Computed values

SOD-magnesium oxide (-1% isotropic strain within the (001) plane) was studied in PBE, where its ρ_calc equals 2.287 g/cc, its avg. NN distance rNN equals 1.977 angstrom, its shortest bond length from O to its first coordination sphere equals 1.975 angstrom, its longest O bond length in the first coordination shell equals 1.983 angstrom and its out-of-plane strain ε⊥ for the (001) orientation equals 0.551 %. When unstrained MgO (periclase, Fm-3m) is measured, the density is 3.6 g/cm³ (specific gravity).

HfTaNb2N4 (P3m1) was studied in PET-MAD-S 1.6 (machine-learned potential), where its bulk modulus B equals 257 GPa.

Within GLLB-SC, Cd2ZnCl6 (C2/m) is found to have a conduction-band effective mass of 0.44 m_e.

Within PBE, anti-NiAs-type niobium nitride (under 15 GPa pressure) is found to have an average volume per atom of 10.3 Å3/atom. Experiment gives NbN (P63/mmc) at ambient pressure a volume of 10.55 Å³/atom (diffraction).

PbFCl-type lanthanum oxyiodide was studied in PBE, where its low-frequency dielectric constant equals 12.0.

Within PBE, a two-dimensional structure of W2Se3S (remark: doubtful) is found to have a conduction-band effective mass of 0.46 m_e.

zirconia (P42/nmc) was studied in PBE, where its lowest zone-center optical phonon frequency (negative if imaginary) equals 73.33 cm-1, its ⟨ε∞⟩ equals 5.471, its direction-averaged n(0) equals 2.339 and its birefringence Δn (ne − no) equals -0.160. In the lab, it shows an electronic permittivity of 4.9 (tetragonal, orientation average). In the lab, ZrO2 (baddeleyite, P21/c) shows a size of the birefringence of 0.07 (single crystal, at 589 nm). In the lab, ZrO2 (tetragonal, P42/nmc) shows a refractive index of 2.05 (film, visible region, approximate).

Ge3Si3N8 (Imm2) (-1.5% isotropic strain within the (001) plane) was studied in LDA, where its average volume per atom equals 8.7 Å3/atom.

Within r2SCAN, TiZr2Ta5Si4 (Cmm2) (uniaxial strain ∥ [010]: -1%) is found to have a longest Si bond length in the first coordination shell of 2.699 angstrom and a mean lateral strain ε_lat of 0.252 %.

Within PBEsol, GaAlP2 (Cm) (-0.8% isotropic strain within the (001) plane) is found to have a low-frequency dielectric constant of 11.5.

Within SevenNet-l3i5 (machine-learned potential), NaAuCl2 (Amm2) is found to have an average volume per atom of 24.8 Å3/atom.

Within optB88-vdW, SnGe2Te3 (P1) (P1 atomic arrangement with 56% mixed pairs) is found to have an average volume per atom of 31.1 Å3/atom.

Within RPBE, MgZn6O7 (Cm) is found to have a conduction-band effective mass of 0.19 m_e.

GeSi9 (R3m) (-3% isotropic strain within the (0001) plane) was studied in PBEsol (remark: doubtful: the gap is so narrow that the bands may be crossed or inverted), where its calculated bandgap energy equals 0.05 eV.

SiGe (P-3m1) was studied in PBE, where its lowest zone-center optical phonon frequency (negative if imaginary) equals 74.81 cm-1.

RuCo2NiSi8 (Cmmm) (-2% biaxial strain in the (001) plane) was studied in LDA, where its calculated bandgap energy equals 0.00 eV.